DFT results

compound & space group & case & experiment & functional & mean atomic volume [A^3/atom] \\
\hline
famatinite Cu3SbS4 & I-42m & +0.8% uniaxial strain along [110] & unstrained Cu3SbS4 (I-42m): volume 19.55 Å³/atom (diffraction) & DFT-PBEsol & 19.0 \\
Ag1 Al1 Ni2 Te4 & I-42m, #121 & - & - & DFT-r2SCAN & 26.5 \\
double perovskite Ba2CdWO6 & - & - & - & LDA+U & 14.1 \\
Ga2 Mg1 S1 Se3 & P1, #1 & +2% uniaxial strain along [001] & - & PBEsol+D3 & 23.6 \\
Sr2HfTiSe6 & P4mm & - & - & SevenNet-0 (machine-learned potential) & 27.9 \\
Al2 Ga1 Mg1 Zn1 & I4mm, #107 & - & - & DFT-PBEsol & 17.9 \\
Ga1 Ir1 Li1 Ni1 & F-43m, #216 & - & - & DFT-PBEsol & 12.1 \\
Au1 Ni1 Pd2 Sn2 & P3m1, #156 & - & - & rMS-RPBEl & 16.4 \\